{"compound": "Ga2SeS2", "space_group": "Imm2", "method": "BEEF-vdW", "volume [Å³ per atom]": 24.0}
{"compound": "K2CaCdSb2", "space_group": "P-4m2", "system": "-1.2% [100] uniaxial strain", "method": "PBEsol", "volume [Å³ per atom]": 33.3}
{"compound": "ordered PbS0.5Se0.5", "space_group": "C2/m", "system": "-1% (001) biaxial strain", "method": "r²SCAN", "volume [Å³ per atom]": 27.7}
{"compound": "rhombohedral LaAlO3", "system": "+1.2% [1-100] uniaxial strain", "method": "r²SCAN", "volume [Å³ per atom]": 11.0, "experiment": "unstrained LaAlO3 (R-3c): volume = 11.05 Å³/atom (diffraction)"}
{"compound": "gamma-TeO2", "system": "-1.2% [100] uniaxial strain", "method": "MS0", "volume [Å³ per atom]": 16.0, "experiment": "unstrained TeO2 (P212121): volume = 15.23 Å³/atom (diffraction)"}
{"compound": "In5P3SO2", "space_group": "Pmm2", "method": "LDA", "volume [Å³ per atom]": 23.8}
{"compound": "Nb3CrC4", "space_group": "Pm-3m", "system": "-2% (001) biaxial strain", "method": "PBEsol", "volume [Å³ per atom]": 10.2}
{"compound": "Li2BaTiO4", "space_group": "I-42m", "system": "-0.75% [001] uniaxial strain", "method": "r²SCAN", "volume [Å³ per atom]": 13.2}
{"compound": "Mg3AlGaSe6", "space_group": "R3m", "system": "+3% [1-100] uniaxial strain", "method": "PET-OMAD-S+D3(BJ) (machine-learned potential)", "volume [Å³ per atom]": 23.6}
{"compound": "CrAs2", "space_group": "P63/mmc", "method": "HSE12s", "volume [Å³ per atom]": 16.4}
{"compound": "L12 TiPd3", "system": "+0.75% (111) biaxial strain", "method": "r²SCAN", "volume [Å³ per atom]": 14.9, "experiment": "unstrained TiPd3 (Pm-3m): volume = 13.94 Å³/atom (diffraction)"}
{"compound": "SrPt2Zn3", "space_group": "P6/mmm", "method": "MS-PBEl", "volume [Å³ per atom]": 18.3}
{"compound": "CrCu3As2", "space_group": "P-4m2", "method": "HSE06", "volume [Å³ per atom]": 15.0}
{"compound": "Co6Zn3Si2Ge", "space_group": "Cmmm", "system": "+2% (001) biaxial strain", "method": "HSE06", "volume [Å³ per atom]": 11.2}
{"compound": "CsRb2Na3Bi2", "space_group": "R-3m", "method": "vdW-DF3-opt2", "volume [Å³ per atom]": 43.9}
{"compound": "ZrAuCl6", "space_group": "P-1", "system": "-2% (010) biaxial strain", "method": "vdW-DF3-opt2", "volume [Å³ per atom]": 24.3}
{"compound": "Y2TiNbGe2", "space_group": "P-4m2", "method": "PET-OMat-S (machine-learned potential)", "volume [Å³ per atom]": 21.2}
{"compound": "Ca3Cd2Cu2As4", "space_group": "P-3m1", "system": "-0.75% (11-20) biaxial strain", "method": "PBEsol", "volume [Å³ per atom]": 20.8}
{"compound": "AgCuIn4", "space_group": "P4/mmm", "method": "HSE06", "volume [Å³ per atom]": 22.8}
{"compound": "rock salt CdSe", "system": "-1.2% (110) biaxial strain", "method": "r²SCAN", "volume [Å³ per atom]": 22.7, "experiment": "unstrained CdSe (P63mc): volume = 28.05 Å³/atom (diffraction)"}
{"compound": "NaLiAl2O4", "space_group": "R-3m", "system": "superlattice with 1/1 periodicity", "method": "PET-MAD-S 1.6 (machine-learned potential)", "volume [Å³ per atom]": 8.6}
{"compound": "ordered Sn0.25Ge0.75", "space_group": "R-3m", "system": "+3% [11-20] uniaxial strain", "method": "AM05", "volume [Å³ per atom]": 26.5}
{"compound": "Sc2AuIn", "space_group": "P4/mmm", "method": "SCAN", "volume [Å³ per atom]": 20.6}
{"compound": "TiVGe", "space_group": "P4/nmm", "method": "TM", "volume [Å³ per atom]": 14.8}
{"compound": "InSnBi", "space_group": "F-43m", "method": "HSE06", "volume [Å³ per atom]": 33.7}
{"compound": "GaIn2B2As5", "space_group": "Cm", "method": "PBEsol", "volume [Å³ per atom]": 20.4}
{"compound": "ZrTa2NbSi2", "space_group": "Cm", "method": "r²SCAN", "volume [Å³ per atom]": 16.8}
{"compound": "B2AsP", "space_group": "P-4m2", "system": "superlattice with 1/1 periodicity", "method": "r²SCAN", "volume [Å³ per atom]": 12.6}
{"compound": "Fr2CsScF6", "space_group": "I4/m", "method": "PET-MAD-S 1.6 (machine-learned potential)", "volume [Å³ per atom]": 23.2}
{"compound": "Cd5ZnTe2S2Se2", "space_group": "Cm", "method": "HSE06", "volume [Å³ per atom]": 28.7}
{"compound": "In2Sb", "space_group": "P63/mmc", "method": "PBEsol", "volume [Å³ per atom]": 26.2}
{"compound": "Rb2SO2F4", "space_group": "I4/mmm", "method": "HSE06", "volume [Å³ per atom]": 17.3}